We ran DFT-PBE on Os3NiSb3As5 (#6) (-3% biaxial strain in the (001) plane) and found that its atomic volume is 18.2 Å^3/atom. When Cr2NbC3 (#164) is calculated with SevenNet-0 (machine-learned potential), the atomic volume is 9.4 Å^3/atom. When YAlGe (#63) is calculated with DFT-PBE, the atomic volume is 20.5 Å^3/atom. Measurements on it find a volume of 20.31 Å³/atom (diffraction). We ran DFT-PBEsol on δ-NbN and found that its atomic volume is 10.5 Å^3/atom. Measurements on NbN (Fm-3m) find a volume of 10.47 Å³/atom (diffraction). When Ge4S3Te (R-3m) is calculated with PET-OMAD-S (machine-learned potential), the atomic volume is 20.6 Å^3/atom. When Li8HfO6 (#148) (at 2.5 GPa) is calculated with DFT-PBEsol, the atomic volume is 8.5 Å^3/atom. When Cd2MgBr6 (#164) is calculated with DFT-PBE, the atomic volume is 31.2 Å^3/atom. We ran DFT-r2SCAN on ZrSi4C5 (#160) and found that its atomic volume is 11.5 Å^3/atom. When Dy3AlN (#221) is calculated with MACE-MPA-0 (machine-learned potential), the atomic volume is 21.8 Å^3/atom. When Pd2Ge (P63/mmc) (at 4.5 GPa) is calculated with MACE-MPA-0 (machine-learned potential), the atomic volume is 14.9 Å^3/atom. We ran DFT-r2SCAN on ordered Ga0.5Al0.5As0.75Sb0.25 (#6) and found that its atomic volume is 24.3 Å^3/atom. When ordered In0.5Ga0.5S (#186) is calculated with PBE+D3(BJ), the atomic volume is 23.9 Å^3/atom. When ZrO2 (#29) (+1.5% uniaxial strain along [001]) is calculated with MACE-MPA-0 (machine-learned potential), the atomic volume is 11.9 Å^3/atom. Measurements on unstrained ZrO2 (Pca21) find a volume of 11.28 Å³/atom (diffraction). When GeO (#129) (at 1 GPa) is calculated with r2SCAN+rVV10, the atomic volume is 13.3 Å^3/atom. When Ta2W3N5 (#8) is calculated with DFT-r2SCAN, the atomic volume is 10.5 Å^3/atom. We ran DFT-PBE on In2AsSb (P-4m2) (at 3 GPa) and found that its atomic volume is 31.0 Å^3/atom. We ran Tersoff (force field) on ordered Si0.5Ge0.5 (#156) (+1.5% biaxial strain in the (11-20) plane) and found that its atomic volume is 21.7 Å^3/atom. We ran GFN1-xTB (tight binding) on anatase TiO2 (I41/amd) and found that its atomic volume is 10.2 Å^3/atom. As measured, it has a volume of 11.35 Å³/atom (298 K, diffraction). When B4C2Sn (#160) is calculated with rev-vdW-DF2, the atomic volume is 9.4 Å^3/atom. We ran DFT-PBE on ordered KTa0.5Nb0.5O3 (#123) (+1% biaxial strain in the (001) plane) and found that its atomic volume is 13.2 Å^3/atom. When ordered Hf0.5Zr0.5Se2 (#115) is calculated with DFT-PBEsol, the atomic volume is 23.1 Å^3/atom. When Pb2FeTaO6 (#225) (+3% uniaxial strain along [111]) is calculated with DFT-PBEsol (remark: not the ground state), the atomic volume is 12.8 Å^3/atom. When Si2GeO6 (#21) (-1% biaxial strain in the (001) plane) is calculated with PET-OMAD-S (machine-learned potential), the atomic volume is 14.6 Å^3/atom. When Na2H2OTe (#6) (-2% uniaxial strain along [010]) is calculated with MACE-MPA-0 (machine-learned potential), the atomic volume is 18.5 Å^3/atom. We ran r2SCAN+D3(BJ)-ATM on CsNaPdI2Br4 (#119) (at 1.5 GPa) and found that its atomic volume is 31.6 Å^3/atom. When K2NaScF6 (#123) (-0.8% biaxial strain in the (110) plane) is calculated with DFT-PBE, the atomic volume is 15.9 Å^3/atom. In experiments on unstrained K2NaScF6 (Fm-3m), the volume is 15.20 Å³/atom (diffraction). We ran Tersoff (force field) on Ge2Si (#31) (-3% uniaxial strain along [001]) and found that its atomic volume is 21.4 Å^3/atom. We ran rev-vdW-DF2 on NbW2SnSi5 (#8) and found that its atomic volume is 15.2 Å^3/atom. When zinc-blende ZnS (F-43m) (at 1.5 GPa) is calculated with Stillinger-Weber (force field), the atomic volume is 19.4 Å^3/atom. Measurements on ZnS (F-43m) at ambient pressure find a volume of 19.09 Å³/atom (diffraction). When WO2 (#225) (at 6 GPa) is calculated with DFT-PBEsol, the atomic volume is 9.6 Å^3/atom. Experiment gives WO2 (P21/c) at ambient pressure a volume of 11.09 Å³/atom (diffraction). When PtNiSi2 (Pmn21) (+1% uniaxial strain along [010]) is calculated with SevenNet-0 (machine-learned potential), the atomic volume is 13.8 Å^3/atom. We ran DFT-PBE on ordered In0.5Ga0.5N (#31) and found that its atomic volume is 13.8 Å^3/atom.